{"formula": "PdF3", "sg": "P321", "xc": "r²SCAN", "elongation of the equilibrium crystal shape": 1, "flatness of the crystal's equilibrium form": 1.09, "Wulff area ratio A_{hkl}/A_total for the dominant form [%]": 53, "weighted surface energy of the Wulff shape [J/m²]": 0.408, "formation energy at a particle size of 5 nm [eV/atom]": -1.365, "Wadell sphericity of the Wulff polyhedron": 0.89}
{"formula": "AgIrS₂", "sg": "P2₁/m, No. 11", "xc": "HSE", "hole Fermi surface complexity factor (HSE06)": 7.6, "smallest principal hole effective mass (HSE06) [mₑ]": 0.67, "largest principal hole effective mass (HSE06) [mₑ]": 1.17, "minimum same-k energy spacing between the topmost valence band and the next near the valence band maximum in HSE06 [eV]": 0.25, "assured hole Fermi surface complexity factor (HSE06)": 4.4, "assured DOS mass md* for holes from HSE06 [mₑ]": 2.39}
{"formula": "Sc₂CoIn", "sg": "P4/mmm, No. 123", "xc": "r²SCAN", "remark": "the magnetic order is undecided", "largest atom-resolved magnetic moment [Bohr magnetons]": 1.58, "magnetization [T]": 0.15, "magnitude of the spin polarization at the Fermi level [%]": 9, "magnetic energy difference ΔE = E_other − EFM (lowest-energy other order) [meV per magnetic atom]": 3}
{"formula": "BaMg₂P₂", "sg": "P3̄m1, No. 164", "case": "(101̄1) facet", "xc": "r²SCAN", "specific surface energy [J/m²]": 0.52}
{"formula": "BaSr₂MgSi₂O₈", "sg": "P3̄m1, No. 164", "case": "(011̄1) facet", "xc": "r²SCAN", "ionization potential [eV]": 3.85}
{"formula": "BiHg4S2Cl5", "sg": "P21", "case": "(10-1) surface", "xc": "r2SCAN+rVV10", "remark": "about 0.4 eV more on a face of like energy", "electron affinity at the semilocal level [eV]": 4.02, "ionization potential (semilocal DFT) [eV]": 6.79}
{"formula": "Pr₂Pt₃", "sg": "Cmce, No. 64", "case": "(011) facet", "xc": "r²SCAN", "work function [eV]": 3.05}
{"formula": "lead-tin yellow type I (Pb₂SnO₄)", "sg": "P4₂/mbc, No. 135", "xc": "r²SCAN", "ΔEf [eV/atom]": -1.53}
{"formula": "Hf₃Te", "sg": "P4/nmm, No. 129", "xc": "r2SCAN+rVV10", "B0 [GPa]": 60}
{"formula": "Mg₃₁NbC₄₈", "sg": "Cm, No. 8", "xc": "r2SCANh", "volumetric mass density [g/cm^3]": 2.73, "energy above the lowest-energy combination of other phases [meV/atom]": 152}
{"formula": "diniobium carbide", "sg": "Pnma, No. 62", "case": "(011) facet", "xc": "the study of adsorption in HSE06+D4 (starting from r2SCAN's structures)", "H adsorption energy (HSE06+D4) [eV]": -1.44}
{"formula": "Pb₃TiO₅", "sg": "P2₁, No. 4", "case": "Seᵢ center", "xc": "r2SCAN, against HSE06's band edges", "depth of the donor charge transition level from the CBM [eV]": 2.49, "acceptor level above the VBM [eV]": 1.71, "distance of the deepest charge transition level from the closer band edge [eV]": 1.71}
{"formula": "Ta₂ZnGa₂Al₃", "sg": "P4̄m2, No. 115", "case": "(110) facet", "xc": "r²SCAN", "specific surface energy [J/m²]": 1.81}
{"formula": "Zr₃Ru", "sg": "P4/mmm, No. 123", "xc": "r²SCAN", "B0 [GPa]": 123}
{"formula": "Ag3BO3", "sg": "R-3c", "xc": "HSE", "calculated band gap Eg [eV]": 2.23}
{"formula": "Sc₃InS₆", "sg": "R3, No. 146", "xc": "r2SCAN+rVV10", "calculated band gap Eg [eV]": 1.77}
{"formula": "AgAsSe", "sg": "Pnma, No. 62", "case": "(010) facet, slab: large", "xc": "RPBE", "remark": "relaxed again to a b axis 7% longer than its try's", "energy of adsorption of OH (GGA-RPBE) [eV]": -0.02, "energy of adsorption of OOH (GGA-RPBE) [eV]": 3.40, "E_ads(OH) − E_ads(OOH) (RPBE) [eV]": -3.41}
{"formula": "SrW₃₁", "sg": "Fm3̄m, No. 225", "xc": "r²SCAN", "ΔEf [eV/atom]": 0.19}
{"formula": "Ta₄C₃", "sg": "R3m, No. 160", "case": "(0001) facet", "xc": "r²SCAN", "specific surface energy [J/m²]": 2.81}
{"formula": "strontium nickel tungstate", "sg": "I4/m, No. 87", "expt.": "band gap 3.17 eV (powder, diffuse reflectance)", "xc": "HSE", "calculated band gap Eg [eV]": 4.31}
{"formula": "Ca₃Ga₂Si₂", "sg": "Immm, No. 71", "xc": "r²SCAN", "average volume per atom [A^3/atom]": 23.5}
{"formula": "TmNi₂P₂", "sg": "I4/mmm, No. 139", "xc": "r²SCAN", "volumetric mass density [g/cm^3]": 8.54, "density of states at the Fermi level [per eV per atom]": 0.28}
{"formula": "MgHf₂Ni₉", "sg": "P4/mmm, No. 123", "xc": "r²SCAN", "remark": "the magnetic order is undecided", "net magnetization [μB/atom]": 0.11}
{"formula": "Sc₂In₄O₉", "sg": "P3̄c1, No. 165", "case": "Mgᵢ center", "xc": "a hydrogen-like model (on r2SCAN's band mass)", "remark": "a hydrogen-like estimate", "depth of the donor charge transition level from the CBM [eV]": 0.02, "distance of the deepest charge transition level from the closer band edge [eV]": 0.09}
{"formula": "ordered In₁.₅Al₀.₅O₃", "sg": "R3̄, No. 148", "case": "Vac_O[0] center, O-rich", "xc": "r²SCAN", "E_f [eV]": 4.60}
{"formula": "Ti6ZnSn", "sg": "P-6m2", "xc": "GGA-PBEsol", "average volume per atom [A^3/atom]": 16.6}
{"formula": "monocalcium aluminate", "sg": "P2₁/m, No. 11", "case": "(010) facet", "xc": "G0W0@r2SCAN, with the vacuum from r2SCAN", "G0W0 electron affinity of the most stable surface [eV]": -0.73, "G0W0 ionization potential of the most stable surface [eV]": 7.49}
{"formula": "BiSb₃Te₃S₃", "sg": "Cm, No. 8", "xc": "r2SCAN+rVV10", "net magnetization [μB/atom]": 0.00}
{"formula": "kagome Fe3Sn2", "sg": "R-3m", "xc": "r²SCAN", "ΔEf [eV/atom]": 0.07}
{"formula": "FeIr₂", "sg": "Immm, No. 71", "xc": "r²SCAN", "ΔEf [eV/atom]": -0.05}
{"formula": "Sr₅Fe₅O₁₄", "sg": "Pmmm, No. 47", "xc": "r²SCAN", "remark": "the magnetic order is undecided", "net magnetization [μB/atom]": 0.00}
{"formula": "Zr4NiP", "sg": "P4/mcc", "xc": "r²SCAN", "ΔEf [eV/atom]": -0.70}